Relaxed structures from a DFT study of Pd on Ti's site in BaTiO3 (R3m)

They can include metastable forms and reference structures, such as a clean host or a free molecule. Learned potentials proposed many of the starting structures, and made any amorphous part.

A periodic cell (Ba12O36PdTi11, charge -1, net moment 1 μB), relaxed in HSE06 with forces of up to 0.19 eV/Å left:
60
Lattice="-5.6797 6.5584 -4.6628 2.8399 8.198 4.6628 5.6797 6.5584 -4.6628" pbc="T T T"
Ba -0.003 13.124 -9.277
Ba 0.003 9.882 -6.978
O 1.462 12.274 -6.954
O -2.819 9.797 -6.898
O 2.828 9.771 -6.887
O -1.421 12.291 -6.943
O 1.472 17.289 -6.906
Pd 0.006 13.114 -5.786
Ba -2.817 11.474 -4.681
Ba 2.822 11.474 -4.671
O -2.838 6.516 -4.573
O 2.848 6.517 -4.57
O 4.275 9.068 -4.615
O 1.445 13.964 -4.562
O 1.395 18.868 -4.571
O -1.393 8.982 -4.537
O 1.407 8.973 -4.547
O 0.009 11.324 -4.455
O 4.205 13.979 -4.54
O 2.826 16.371 -4.538
Ti -0.005 9.745 -3.56
Ti 5.679 9.787 -3.587
Ti 2.853 14.786 -3.581
O 5.68 8.395 -2.372
Ba -2.876 8.182 -2.335
Ba 2.877 8.175 -2.329
Ba 0.001 13.101 -2.334
Ba 5.673 13.114 -2.346
O -1.377 5.76 -2.226
O 1.388 5.764 -2.225
O 0.002 8.168 -2.201
O -1.462 10.653 -2.198
O 1.465 10.65 -2.186
O 4.208 10.73 -2.235
O -2.811 13.1 -2.214
O 2.811 13.092 -2.21
O -1.38 15.597 -2.218
O 1.388 15.596 -2.228
O 4.278 15.58 -2.238
Ti -2.838 11.489 -1.277
Ti 2.821 11.484 -1.263
Ti 0.001 16.399 -1.281
Ti 5.675 16.403 -1.261
Ti 0 6.497 -1.245
Ba 0.001 9.839 -0.002
Ba 5.676 9.847 -0.034
Ba 2.842 14.732 -0.004
O 1.404 2.523 0.05
O -0.004 4.97 0.074
O 1.472 7.415 0.13
O 4.234 7.411 0.108
O 2.856 9.81 0.13
O -1.381 12.307 0.095
O 1.382 12.315 0.117
O 4.315 12.321 0.119
Ti 2.824 8.21 1.085
Ti -0.046 13.146 1.078
Ti 5.712 13.127 1.07
Ba 2.838 11.479 2.321
O 1.396 9.025 2.43

A periodic cell (Ba12O36PdTi11, charge -2, net moment 2 μB), relaxed in HSE06 with forces of up to 0.12 eV/Å left:
60
Lattice="-5.6797 6.5584 -4.6628 2.8399 8.198 4.6628 5.6797 6.5584 -4.6628" pbc="T T T"
Ba -0.004 13.122 -9.278
Ba -0.007 9.886 -6.989
O 1.561 12.209 -7.027
O -2.85 9.773 -6.905
O 2.852 9.767 -6.902
O 1.473 17.262 -6.915
Pd 0.002 13.112 -5.794
Ba -2.828 11.476 -4.686
Ba 2.83 11.486 -4.661
O -2.818 6.525 -4.597
O 2.822 6.517 -4.597
O 4.272 9.065 -4.601
O -1.394 9.001 -4.532
O 1.409 8.995 -4.544
O 0.011 11.335 -4.479
O 1.522 14.016 -4.483
O 4.239 13.988 -4.543
O 2.854 16.405 -4.542
Ti 0.004 9.774 -3.55
Ti 5.667 9.785 -3.564
Ti 2.872 14.799 -3.576
O 4.126 5.649 -2.364
O 5.677 8.364 -2.371
Ba -2.869 8.177 -2.329
Ba 2.87 8.188 -2.323
Ba 0.008 13.109 -2.339
Ba 5.671 13.103 -2.334
O -1.367 5.763 -2.23
O 1.368 5.765 -2.231
O 0.005 8.172 -2.206
O -1.459 10.655 -2.221
O 1.466 10.659 -2.205
O 4.222 10.71 -2.246
O -2.838 13.09 -2.196
O 2.844 13.102 -2.212
O -1.395 15.593 -2.19
O 1.404 15.622 -2.213
O 4.286 15.609 -2.217
Ti -2.842 11.478 -1.267
Ti -0.002 16.398 -1.266
Ti 5.678 16.405 -1.254
Ti -0.001 6.507 -1.235
Ti 2.837 11.52 -1.222
Ba 5.667 9.839 -0.026
Ba 0.011 9.851 -0.015
Ba 2.841 14.736 0.01
O 1.405 2.514 0.068
O -0.005 4.96 0.074
O 1.44 7.408 0.128
O 2.831 9.805 0.13
O -1.374 12.298 0.058
O 1.43 12.294 0.079
O 4.264 12.282 0.091
O 7.065 12.283 0.059
O 4.161 7.435 0.189
Ti 2.805 8.213 1.098
Ti 5.743 13.142 1.081
Ti -0.06 13.151 1.079
Ba 2.844 11.489 2.318
O 1.393 9.023 2.465

A periodic cell (Ba12O36PdTi11, charge -4), relaxed in HSE06 with forces of up to 0.19 eV/Å left:
60
Lattice="-5.6797 6.5584 -4.6628 2.8399 8.198 4.6628 5.6797 6.5584 -4.6628" pbc="T T T"
Ba 0 13.12 -9.277
Ba -0.002 9.931 -6.982
O 1.706 12.082 -7.038
Pd 0.02 13.15 -6.135
Ba -2.768 11.508 -4.7
Ba 2.773 11.526 -4.682
Ba -0.013 16.334 -4.701
O -2.827 6.53 -4.617
O 2.819 6.51 -4.617
O 1.426 8.972 -4.562
O 4.251 9.073 -4.635
O 4.243 13.989 -4.573
O 2.844 16.427 -4.556
O -1.42 8.98 -4.543
O 0.003 11.281 -4.384
O 1.543 14.045 -4.382
Ti 5.667 9.847 -3.594
Ti 2.886 14.814 -3.558
Ti 0.013 9.751 -3.531
O 3.978 5.534 -2.375
O 5.665 8.568 -2.392
Ba 0.008 13.109 -2.399
O 1.346 5.748 -2.274
O -1.346 5.752 -2.277
Ba -2.921 8.153 -2.325
Ba 2.918 8.163 -2.309
O -4.207 10.748 -2.294
O 4.211 10.756 -2.302
Ba 5.673 13.113 -2.346
O -0.048 17.939 -2.278
O 5.728 17.923 -2.285
O 0.005 8.157 -2.2
O -1.476 10.619 -2.21
O 1.465 10.613 -2.211
O -2.848 13.096 -2.174
O 2.849 13.114 -2.21
O -1.418 15.593 -2.169
O 1.413 15.646 -2.198
O 4.288 15.608 -2.208
Ti -2.845 11.474 -1.256
Ti -0.003 16.404 -1.252
Ti 0.002 6.502 -1.242
Ti 2.846 11.519 -1.222
Ti 5.687 16.412 -1.24
O 1.416 2.534 0.039
O -0.013 5.01 0.03
Ba 0.017 9.837 -0.024
O 4.22 12.234 0.045
O -1.379 12.28 0.024
O 1.457 12.262 0.034
O 7.061 12.255 0.035
Ba 2.837 14.741 0
O 1.429 7.398 0.108
O 2.839 9.806 0.108
O 4.131 7.436 0.291
Ti -0.025 13.127 1.048
Ti 2.798 8.215 1.119
Ti 5.71 13.113 1.061
Ba 2.843 11.48 2.303
O 1.394 9.001 2.486

A periodic cell (Ba12O36PdTi11, charge -3, net moment 1 μB), relaxed in HSE06 with forces of up to 0.15 eV/Å left:
60
Lattice="-5.6797 6.5584 -4.6628 2.8399 8.198 4.6628 5.6797 6.5584 -4.6628" pbc="T T T"
Ba 0.004 13.123 -9.27
O 1.706 12.109 -7.063
Ba 0.007 9.907 -7.001
O -2.855 9.778 -6.916
O 1.46 17.26 -6.93
Pd -0.01 13.129 -5.852
Ba -2.8 11.502 -4.694
Ba 2.816 11.497 -4.694
O -2.805 6.526 -4.637
O 2.817 6.505 -4.609
O 1.419 8.984 -4.561
O 4.265 9.074 -4.624
O 4.232 13.988 -4.571
O 2.858 16.412 -4.557
O 1.381 18.818 -4.609
O -1.399 8.988 -4.547
O 0.006 11.305 -4.477
O 1.523 14.04 -4.479
Ti 0.008 9.774 -3.555
Ti 5.669 9.801 -3.572
Ti 2.865 14.799 -3.585
O 4.102 5.632 -2.401
O 5.667 8.402 -2.413
Ba -0.006 13.116 -2.385
O -1.321 5.753 -2.274
Ba -2.886 8.155 -2.344
Ba 2.889 8.187 -2.324
O 4.222 10.713 -2.271
Ba 5.661 13.092 -2.342
O 5.726 17.92 -2.284
O 1.387 5.765 -2.244
O 0.011 8.164 -2.218
O -1.473 10.642 -2.243
O 1.46 10.645 -2.234
O -2.881 13.081 -2.167
O 2.843 13.103 -2.238
O -1.415 15.63 -2.161
O 1.403 15.635 -2.23
O 4.287 15.604 -2.226
Ti -2.851 11.471 -1.266
Ti 0.003 16.409 -1.262
Ti 5.676 16.409 -1.25
Ti 0.011 6.507 -1.244
Ti 2.833 11.521 -1.227
O -0.007 4.977 0.049
Ba -0.002 9.848 -0.047
Ba 5.653 9.808 -0.038
O -1.367 12.281 0.01
O 1.473 12.269 0.032
Ba 2.848 14.742 -0.01
O 1.417 2.534 0.061
O 1.404 7.415 0.115
O 2.81 9.822 0.11
O 4.25 12.265 0.061
O 4.097 7.459 0.345
Ti -0.029 13.135 1.027
Ti 2.751 8.243 1.126
Ti 5.742 13.132 1.074
Ba 2.855 11.493 2.311
O 1.389 9.003 2.497

A periodic cell (Ba12O36PdTi11, charge +2), relaxed in DD-RSH-CAM with forces of up to 0.12 eV/Å left:
60
Lattice="-5.6797 6.5584 -4.6628 2.8399 8.198 4.6628 5.6797 6.5584 -4.6628" pbc="T T T"
Ba -0.041 13.075 -9.252
Ba -0.014 9.862 -6.988
O -2.836 9.768 -6.914
O 2.873 9.754 -6.878
O -1.356 12.305 -6.908
O 1.45 12.264 -6.919
O 0.049 14.737 -6.941
O 1.416 17.189 -6.875
Pd 0.016 13.109 -5.784
Ba 0.011 6.618 -4.661
Ba -2.802 11.439 -4.713
Ba 2.846 11.435 -4.715
O -2.846 6.487 -4.565
O 2.875 6.535 -4.594
O -4.234 8.992 -4.636
O 1.392 9.049 -4.551
O -0.009 11.445 -4.592
O -1.429 13.932 -4.58
O 1.495 13.956 -4.56
Ba 0.073 16.32 -4.61
O 2.856 16.387 -4.587
O -1.366 9.035 -4.55
O 4.329 9.02 -4.535
O 4.236 13.974 -4.546
Ti 5.815 9.686 -3.665
Ti 0.015 9.806 -3.619
Ti 2.873 14.708 -3.588
Ba -0.089 13.133 -2.367
Ba -2.829 8.136 -2.344
Ba 2.87 8.086 -2.332
O 1.317 10.806 -2.262
O 2.86 13.134 -2.296
Ba 5.659 13.07 -2.313
O -1.396 15.585 -2.289
O -1.348 5.763 -2.196
O 1.384 5.758 -2.176
O 0.015 8.175 -2.229
O -1.526 10.686 -2.215
O 1.393 15.582 -2.229
O 4.335 15.586 -2.245
O 3.868 10.388 -1.569
Ti 0.007 6.565 -1.287
Ti 0.001 16.38 -1.325
Ti 5.707 16.373 -1.297
Ti -2.885 11.297 -1.2
Ti 2.499 11.694 -1.225
O 3.122 10.028 -0.371
Ba -0.036 9.809 -0.009
O 1.491 7.44 0.133
O -1.387 12.317 0.108
O 1.377 12.306 0.104
O 7.052 12.3 0.063
O 4.287 12.445 0.13
O -0.03 4.811 0.231
Ti 5.67 13.106 1.016
Ti -0.124 13.165 1.092
Ti 2.806 7.951 1.276
O 1.473 9.045 2.336
Ba 2.854 11.502 2.305
O 2.813 6.551 2.382

A periodic cell (Ba12O36PdTi11, charge +1, net moment 1 μB), relaxed in DD-RSH-CAM with forces of up to 0.11 eV/Å left:
60
Lattice="-5.6797 6.5584 -4.6628 2.8399 8.198 4.6628 5.6797 6.5584 -4.6628" pbc="T T T"
Ba -0.007 9.866 -6.992
O -2.861 9.774 -6.875
O 2.84 9.766 -6.881
O -1.4 12.291 -6.889
O 1.383 12.301 -6.896
O -0.004 14.67 -6.855
O 1.428 17.228 -6.891
Pd -0.009 13.048 -5.727
Ba -2.808 11.464 -4.691
Ba 2.787 11.474 -4.696
Ba 2.829 21.272 -4.662
O -2.841 6.509 -4.556
O 2.838 6.504 -4.567
O 1.365 9.014 -4.559
O 4.295 9.056 -4.553
O -0.006 11.447 -4.578
O 4.217 13.971 -4.566
O 2.829 16.338 -4.552
Ba 0.014 16.416 -4.613
O -1.385 9.017 -4.54
O -1.448 13.947 -4.549
O 1.444 13.935 -4.541
Ti 5.654 9.939 -3.668
Ti -0.014 9.7 -3.561
Ti 2.876 14.77 -3.61
Ba 2.832 8.152 -2.357
Ba -2.846 8.17 -2.335
O -0.006 8.202 -2.272
Ba -0.002 13.086 -2.337
Ba 5.68 13.123 -2.34
O -1.373 5.773 -2.224
O 1.36 5.777 -2.225
O 4.263 10.623 -2.227
O -1.474 10.666 -2.232
O 1.476 10.652 -2.228
O 2.861 13.027 -2.22
O -2.852 13.06 -2.218
O -1.386 15.581 -2.205
O 1.372 15.582 -2.219
O 4.285 15.572 -2.246
Ti -0.009 6.52 -1.291
Ti 2.849 11.431 -1.31
Ti -2.854 11.459 -1.301
Ti 0.001 16.351 -1.28
Ti 5.675 16.379 -1.288
Ba -0.004 9.84 -0.021
Ba 2.84 14.706 -0.04
O -0.01 4.93 0.057
O 1.463 7.41 0.105
O 2.851 9.783 0.115
O -1.38 12.302 0.102
O 1.371 12.306 0.11
O 4.314 12.3 0.116
O 7.051 12.297 0.109
O 1.335 2.476 0.167
Ti -0.007 13.096 1.025
Ti 5.683 13.092 1.041
Ti 2.802 8.201 1.06
Ba 2.838 11.448 2.293
O 1.389 9.022 2.423

A periodic cell (Ba12O36PdTi11), relaxed in DD-RSH-CAM with forces of up to 0.15 eV/Å left:
60
Lattice="-5.6797 6.5584 -4.6628 2.8399 8.198 4.6628 5.6797 6.5584 -4.6628" pbc="T T T"
Ba -0.001 13.101 -9.263
Ba -0.001 9.874 -6.99
O -2.841 9.784 -6.887
O 2.842 9.758 -6.876
O -1.391 12.296 -6.905
O 1.402 12.29 -6.903
O 0.001 14.73 -6.91
O 1.458 17.235 -6.889
Pd 0.003 13.103 -5.773
Ba -2.813 11.466 -4.691
Ba 2.814 11.468 -4.682
Ba 0.003 16.362 -4.694
O -2.834 6.505 -4.557
O 2.834 6.499 -4.564
O 1.38 9.009 -4.552
O 4.296 9.032 -4.566
O 0.005 11.424 -4.556
O -1.45 13.948 -4.554
O 1.457 13.947 -4.552
O -1.372 9.02 -4.541
O 4.221 13.963 -4.545
O 2.842 16.34 -4.542
Ti -0.001 9.747 -3.578
Ti 5.68 9.821 -3.621
Ti 2.873 14.771 -3.594
Ba -2.885 8.165 -2.336
Ba 2.886 8.152 -2.333
Ba 0.002 13.095 -2.349
Ba 5.678 13.092 -2.345
O -1.376 5.757 -2.214
O 1.367 5.762 -2.215
O -0.001 8.175 -2.239
O -1.461 10.671 -2.22
O 1.464 10.66 -2.212
O 4.219 10.672 -2.223
O -2.838 13.069 -2.22
O 2.84 13.058 -2.209
O -1.379 15.587 -2.214
O 1.384 15.591 -2.221
O 4.29 15.571 -2.236
Ti -0.005 6.52 -1.285
Ti -2.841 11.47 -1.297
Ti 2.838 11.453 -1.295
Ti -0.002 16.372 -1.296
Ti 5.682 16.376 -1.28
Ba -0.002 9.836 -0.024
Ba 2.84 14.724 -0.021
O 1.377 2.49 0.105
O -0.006 4.879 0.104
O 1.461 7.399 0.124
O 2.842 9.781 0.126
O -1.378 12.303 0.106
O 1.37 12.31 0.125
O 4.311 12.305 0.121
O 7.058 12.297 0.101
Ti -0.013 13.108 1.04
Ti 5.691 13.084 1.042
Ti 2.804 8.196 1.078
Ba 2.841 11.46 2.319
O 1.391 9.014 2.426

A periodic cell (Ba12O36PdTi11, charge -1, net moment 1 μB), relaxed in DD-RSH-CAM with forces of up to 0.15 eV/Å left:
60
Lattice="-5.6797 6.5584 -4.6628 2.8399 8.198 4.6628 5.6797 6.5584 -4.6628" pbc="T T T"
Ba -0.003 13.119 -9.278
Ba -0.004 9.885 -6.984
O 1.457 12.273 -6.952
O -2.82 9.791 -6.894
O 2.825 9.765 -6.881
O -1.413 12.295 -6.936
O 1.478 17.292 -6.907
Pd 0.009 13.125 -5.788
Ba -2.815 11.477 -4.684
Ba 2.821 11.483 -4.671
O -2.843 6.513 -4.568
O 2.849 6.512 -4.563
O 4.277 9.071 -4.618
O 1.453 13.964 -4.557
O 1.395 18.87 -4.568
O -1.392 8.985 -4.534
O 1.404 8.976 -4.544
O 0.009 11.311 -4.453
O 4.202 13.982 -4.534
O 2.827 16.365 -4.532
Ti -0.002 9.739 -3.562
Ti 5.68 9.786 -3.602
Ti 2.854 14.788 -3.584
O 5.682 8.405 -2.386
Ba -2.876 8.181 -2.33
Ba 2.882 8.179 -2.329
Ba 0.003 13.102 -2.342
Ba 5.674 13.109 -2.344
O -1.379 5.76 -2.223
O 1.389 5.766 -2.224
O 0.003 8.162 -2.197
O -1.469 10.656 -2.196
O 1.471 10.654 -2.184
O 4.202 10.734 -2.235
O -2.812 13.098 -2.213
O 2.813 13.088 -2.205
O -1.379 15.6 -2.214
O 1.387 15.599 -2.223
O 4.28 15.582 -2.232
Ti 0 6.49 -1.256
Ti -2.839 11.49 -1.283
Ti 2.825 11.482 -1.269
Ti 0.001 16.397 -1.285
Ti 5.675 16.401 -1.264
O 1.401 2.526 0.05
Ba -0.001 9.844 -0.009
Ba 5.677 9.838 -0.041
Ba 2.836 14.733 -0.001
O -0.004 4.974 0.068
O 1.477 7.418 0.13
O 4.224 7.41 0.11
O 2.853 9.803 0.135
O -1.385 12.31 0.098
O 1.38 12.314 0.123
O 4.318 12.324 0.127
Ti 2.823 8.211 1.083
Ti -0.047 13.143 1.065
Ti 5.715 13.122 1.061
Ba 2.84 11.48 2.32
O 1.391 9.027 2.436

A periodic cell (Ba12O36PdTi11, charge -2, net moment 2 μB), relaxed in DD-RSH-CAM with forces of up to 0.19 eV/Å left:
60
Lattice="-5.6797 6.5584 -4.6628 2.8399 8.198 4.6628 5.6797 6.5584 -4.6628" pbc="T T T"
Ba 0.004 13.126 -9.285
Ba 0.004 9.88 -6.982
O 1.577 12.202 -7.046
O -2.847 9.767 -6.897
O 2.855 9.759 -6.894
O 1.475 17.267 -6.907
Pd 0.001 13.114 -5.802
Ba 2.826 11.49 -4.667
O -2.818 6.52 -4.594
O 2.828 6.511 -4.593
O 4.274 9.067 -4.6
O -1.392 9.001 -4.528
O 1.41 8.991 -4.536
O 0.01 11.323 -4.473
O 1.532 14.025 -4.48
O 4.234 13.994 -4.54
O 2.853 16.402 -4.54
Ti 0.006 9.766 -3.551
Ti 5.667 9.79 -3.575
Ti 2.875 14.804 -3.573
O 4.111 5.636 -2.384
O 5.674 8.385 -2.39
Ba -2.872 8.178 -2.333
Ba 2.869 8.19 -2.315
Ba 0.007 13.109 -2.344
Ba 5.67 13.103 -2.338
O -1.36 5.769 -2.227
O 1.363 5.767 -2.226
O 0.004 8.169 -2.202
O -1.462 10.658 -2.215
O 1.469 10.663 -2.201
O 4.215 10.715 -2.243
O -2.839 13.085 -2.191
O 2.842 13.095 -2.21
O -1.389 15.596 -2.187
O 1.398 15.623 -2.208
O 4.29 15.605 -2.214
Ti -2.84 11.479 -1.27
Ti -0.002 16.394 -1.266
Ti 5.677 16.401 -1.257
Ti 0.002 6.509 -1.235
Ti 2.836 11.522 -1.223
Ba 2.852 4.924 -0.021
Ba 5.659 9.834 -0.031
Ba 0.017 9.853 -0.016
Ba 2.845 14.731 0.008
O 1.399 2.522 0.067
O -0.007 4.962 0.07
O 1.441 7.412 0.135
O 2.83 9.8 0.137
O -1.37 12.302 0.062
O 1.429 12.295 0.079
O 4.263 12.278 0.087
O 7.062 12.284 0.063
O 4.15 7.439 0.195
Ti 2.801 8.215 1.102
Ti -0.055 13.149 1.071
Ti 5.737 13.138 1.07
Ba 2.844 11.49 2.309
O 1.388 9.025 2.471

A periodic cell (Ba12O36PdTi11, charge -4), relaxed in DD-RSH-CAM:
60
Lattice="-5.6797 6.5584 -4.6628 2.8399 8.198 4.6628 5.6797 6.5584 -4.6628" pbc="T T T"
Ba 0.001 13.12 -9.275
O 1.726 12.067 -7.05
Ba 0.002 9.938 -6.977
Pd 0.021 13.15 -6.142
Ba -2.756 11.509 -4.703
Ba 2.762 11.532 -4.684
Ba -0.016 16.326 -4.711
O -2.825 6.524 -4.623
O 2.82 6.498 -4.62
O 1.425 8.962 -4.554
O 4.254 9.074 -4.64
O 4.242 14.002 -4.563
O -1.415 8.973 -4.536
O 2.849 16.434 -4.549
O 0.005 11.253 -4.377
O 1.564 14.064 -4.371
Ti 5.666 9.852 -3.608
Ti 2.894 14.828 -3.553
Ti 0.014 9.736 -3.523
O 3.962 5.516 -2.387
O 5.666 8.586 -2.405
Ba 0.008 13.103 -2.421
O -1.339 5.761 -2.273
O 1.338 5.754 -2.266
Ba -2.929 8.15 -2.324
Ba 2.93 8.159 -2.306
O -4.198 10.755 -2.294
O 4.202 10.764 -2.299
Ba 5.671 13.111 -2.349
O -0.047 17.927 -2.278
O 5.726 17.907 -2.283
O 0.008 8.156 -2.198
O -1.481 10.62 -2.206
O 1.469 10.614 -2.201
O -2.85 13.095 -2.168
O 2.847 13.113 -2.202
O -1.414 15.594 -2.163
O 4.291 15.609 -2.209
O 1.41 15.651 -2.195
Ti -2.844 11.475 -1.261
Ti -0.002 16.403 -1.254
Ti 0.001 6.502 -1.243
Ti 2.845 11.523 -1.226
Ti 5.684 16.411 -1.239
O 1.411 2.539 0.036
O -0.016 5.015 0.032
Ba 0.017 9.842 -0.031
O 4.218 12.233 0.046
O -1.375 12.285 0.019
O 1.458 12.265 0.037
O 7.057 12.254 0.035
Ba 2.841 14.74 -0.004
O 1.427 7.403 0.118
O 2.831 9.804 0.121
O 4.111 7.447 0.304
Ti -0.023 13.126 1.028
Ti 5.707 13.104 1.047
Ti 2.788 8.219 1.127
Ba 2.844 11.483 2.3
O 1.39 9.002 2.49

A periodic cell (Ba12O36PdTi11, charge -3, net moment 1 μB), relaxed in DD-RSH-CAM:
60
Lattice="-5.6797 6.5584 -4.6628 2.8399 8.198 4.6628 5.6797 6.5584 -4.6628" pbc="T T T"
Ba 0.004 13.124 -9.274
O 1.714 12.108 -7.087
Ba 0.013 9.906 -6.997
O -2.849 9.775 -6.915
O 1.463 17.266 -6.929
Pd -0.009 13.129 -5.842
Ba -2.794 11.505 -4.695
Ba 2.812 11.5 -4.696
O 2.821 6.498 -4.609
O 1.423 8.973 -4.558
O 4.267 9.077 -4.626
O 4.227 13.994 -4.565
O 2.855 16.414 -4.553
O 1.378 18.817 -4.608
O -1.396 8.98 -4.544
O 0.009 11.279 -4.46
O 1.538 14.049 -4.475
Ti 5.67 9.805 -3.581
Ti 2.871 14.806 -3.581
Ti 0.011 9.756 -3.549
O 4.097 5.62 -2.416
O 5.668 8.427 -2.428
Ba -0.008 13.113 -2.397
O -1.317 5.761 -2.27
Ba -2.887 8.154 -2.344
Ba 2.892 8.184 -2.318
O 4.214 10.719 -2.267
Ba 5.658 13.095 -2.342
O 5.721 17.914 -2.277
O 1.384 5.767 -2.238
O 0.012 8.163 -2.215
O -1.479 10.639 -2.237
O 1.463 10.64 -2.224
O -2.88 13.079 -2.163
O 2.84 13.102 -2.232
O -1.41 15.632 -2.16
O 1.401 15.638 -2.231
O 4.289 15.604 -2.224
Ti -2.851 11.472 -1.27
Ti 0.004 16.407 -1.268
Ti 5.677 16.407 -1.253
Ti 0.013 6.505 -1.242
Ti 2.828 11.525 -1.228
O -0.007 4.984 0.047
Ba -0.001 9.847 -0.043
Ba 5.645 9.806 -0.042
O -1.362 12.283 0.006
O 1.47 12.272 0.031
O 0.036 14.722 0.019
Ba 2.853 14.736 -0.009
O 1.414 2.54 0.057
O 1.4 7.417 0.122
O 2.805 9.821 0.12
O 4.251 12.265 0.059
O 4.079 7.467 0.34
Ti -0.029 13.137 1.013
Ti 2.743 8.245 1.126
Ti 5.743 13.129 1.07
Ba 2.853 11.498 2.308
O 1.389 9.004 2.495

A periodic cell (Ba12O36PdTi11, charge +1, atomic moments summing to 0.9 μB), relaxed in r2SCAN with forces of up to 0.17 eV/Å left:
60
Lattice="-5.6797 6.5584 -4.6628 2.8399 8.198 4.6628 5.6797 6.5584 -4.6628" pbc="T T T"
Ba -0.014 13.117 -9.273
Ba -0.022 9.866 -6.99
O -1.425 12.3 -6.954
O -2.856 9.813 -6.901
O 2.831 9.809 -6.897
O 1.385 12.301 -6.915
O -0.011 14.74 -6.898
O 1.43 17.239 -6.917
Pd -0.013 13.117 -5.777
Ba 2.811 11.488 -4.663
O -2.851 6.529 -4.555
O 2.821 6.549 -4.595
O -1.402 9.029 -4.565
O 1.387 9.028 -4.587
O 4.266 9.036 -4.593
O -0.015 11.462 -4.584
O -1.432 13.939 -4.589
O 1.439 13.952 -4.568
O 4.226 13.965 -4.577
O 2.829 16.379 -4.57
Ti 5.658 9.876 -3.595
Ti 2.856 14.782 -3.557
Ti -0.036 9.784 -3.535
Ba -0.006 3.278 -2.331
Ba -2.877 8.188 -2.32
O -0.009 8.205 -2.265
Ba 2.856 8.179 -2.31
O -1.452 10.668 -2.258
O 4.238 10.669 -2.261
Ba -0.022 13.121 -2.324
Ba 5.658 13.129 -2.321
O 4.261 15.589 -2.258
O -1.398 5.759 -2.235
O 1.376 5.768 -2.246
O 1.44 10.665 -2.246
O -2.847 13.105 -2.244
O 2.833 13.084 -2.238
O -1.409 15.586 -2.233
O 1.387 15.591 -2.242
Ti -0.015 6.562 -1.253
Ti 2.822 11.466 -1.259
Ti -2.869 11.482 -1.243
Ti -0.022 16.392 -1.245
Ti 5.641 16.41 -1.206
Ba 2.843 4.937 -0.004
Ba -0.021 9.844 0.007
Ba 5.66 9.832 0.009
Ba 2.825 14.746 -0.001
O 1.383 2.485 0.092
O -0.014 4.904 0.081
O 1.432 7.4 0.094
O 2.842 9.806 0.096
O -1.396 12.305 0.082
O 1.386 12.306 0.086
O 4.289 12.318 0.095
O 7.062 12.307 0.066
Ti 0.004 13.097 1.068
Ti 5.671 13.119 1.088
Ti 2.752 8.23 1.152
O 1.41 9.024 2.39
